First-principles data

crystal & symmetry & system & functional & remark & result & experiment \\
\hline
WMoPb$_{2}$O$_{8}$ & I$\bar{4}$ & - & WC & doubtful: it includes the strain energy of another functional's geometry & formation enthalpy -1.89 eV per atom & - \\
InScN$_{2}$ & R$\bar{3}$m & point defect $\mathrm{V_{N}}^{×}$ (next to 6 In), 32-atom simulation cell, with respect to the elemental phases & DFT (PBE) & doubtful & E$_{f}$ 1.21 eV & - \\
NaCl-type tin monoselenide & - & - & AM05 & - & mean atomic volume 26.4 A^3/atom & volume = 27.27 Å³/atom (diffraction) \\
monoclinic AlGaO$_{3}$ & - & (100)-oriented surface, thickness t = 11.8 Å & DFT (PBE) & - & EA 3.84 eV & - \\
rock-salt SnTe & Fm-3m & neutral Sn-on-Te antisite, 32-atom cell, Te-rich & PET-OMat-S (machine-learned potential) & - & E$_{f}$ 1.85 eV & - \\
NbCu2 & Fd-3m & neutral Nb-on-Cu antisite, 24-atom cell & rev-vdW-DF2 & - & density of states within about 0.4 eV of the Fermi energy 1.039 states/eV per atom & - \\
InAlSc$_{3}$N$_{5}$ & Imm2 & - & DFT-LDA & - & formation enthalpy -1.62 eV per atom & - \\
CdGePAs & R3m & point defect $\mathrm{Se_{As}}$, 1 in every 7 substituted & DFT (PBEsol) & - & unit-cell edge length a 4.091 Å; c-axis length 20.15 Å; average bond length at the dopant site (4 nearest neighbors) 2.575 Å; relative change in volume per atom 0.511 % & - \\
AlInSeTe & P3m1 & atomically thin sheet, 1 layer thick & rev-vdW-DF2 & doubtful & IP 6.28 eV & - \\
Cu3AgBr4 & P-43m & - & r2SCAN+D4 & - & formation enthalpy -0.45 eV per atom & - \\
InSc$_{2}$Y$_{2}$N$_{5}$ & I4/mmm & point defect $\mathrm{C_{N}}$ (next to 5 Sc and 1 Y), 20% C doping & DFT (PBEsol) & doubtful & total magnetic moment per cell 0.418 μ_B; largest atomic spin magnetic moment 0.206 μ_B & - \\
potassium phosphide & P6$_{3}$/mmc & (0001)-oriented surface, thickness t = 15.2 Å & PBE+D3 & doubtful: it includes the strain energy of another functional's geometry & surface energy γ 0.32 J/m^2 & - \\
NiPdSi$_{2}$ & - & film with its surfaces parallel to the (010) planes, film thickness ~11 Å, plane indexed on the ordered lattice, Sn replacing the outermost Si atoms & DFT (PBEsol) & - & work function Φ 4.50 eV & - \\
Pb2SSe & P4/mmm & (110) surface, 12.2 Å film & WC & - & EA 3.51 eV & - \\
Al$_{2}$Ga$_{2}$InP$_{5}$ & Pm & - & MACE-MPA-0+D3(BJ) (machine-learned potential) & - & formation enthalpy -0.41 eV per atom & - \\
W$_{2}$NbS$_{4}$Se$_{2}$ & Cm & - & r2SCAN+D3(BJ) & - & density of states within about 0.4 eV of the Fermi energy 0.288 states/eV per atom & - \\
MoSeTe & P6$_{3}$mc & atomically thin sheet, 4L & DFT (PBE) & doubtful & work function Φ 3.43 eV & - \\
NbMoAs4 & P1 & - & r2SCAN meta-GGA & - & mean atomic volume 17.6 A^3/atom & - \\
NiHfGeSi & Pmn2$_{1}$ & (100)-oriented surface, thickness t = 7.8 Å & DFT (PBEsol) & - & mean nearest-neighbour (NN) spacing 2.435 Å; height difference between the highest and lowest nuclei in the film 6.234 Å; shortest interatomic distance d$_{min}$ 2.269 Å & - \\
ZrTiSi4 & Amm2 & neutral Si vacancy (site 2 of 4), 30-atom cell, from the pure elements & DFT (PBEsol) & - & E$_{f}$ 1.45 eV & - \\
Sn$_{3}$SiGe$_{2}$C$_{2}$ & Cmm2 & - & PET-OMat-S (machine-learned potential) & - & bulk modulus K 71 GPa & - \\
MoWGe$_{2}$Si$_{2}$ & Cmmm & (100)-oriented surface, thickness t = 7.0 Å & r2SCAN meta-GGA & doubtful: it includes the strain energy of another functional's geometry & surface energy γ 2.03 J/m^2 & - \\
D023 ZrAl3 & I4/mmm & neutral Al vacancy (site 3 of 3), 32-atom cell, Zr-rich & r2SCAN meta-GGA & doubtful: it includes the strain energy of another functional's geometry & E$_{f}$ 1.15 eV & - \\
InGaSe2 & P63mc & sheet, 1 layer & DFT-LDA & doubtful & EA 4.21 eV & - \\